Calculated properties

formula; space group; case; observed; method; remark; result
FeCl2; C2/m; -; FeCl2 (R-3m): saturation moment per atom 1.467 μB (single crystal, in a saturating field, 4.2 K, saturation magnetisation above the metamagnetic transition); HSEsol; not the ground state; net magnetic moment 0.00 μB/atom
Li2AuSn; F-43m; at 1.5 GPa; -; SCAN; -; "density of states within about 0.2 eV of the Fermi level 0.231 states/eV per atom; mean Fermi velocity 11.19 10⁵ m/s"
Sb2O3; P42/mcm; -; Sb2O3 (Fd-3m): volume 17.10 Å³/atom (diffraction); PBE; -; volume 15.8 Å³/atom
Ga3MnNd; Pnma; -; -; PBE; -; "lattice constant a 8.549 Å; lattice constant b 4.233 Å; lattice constant c 10.73 Å"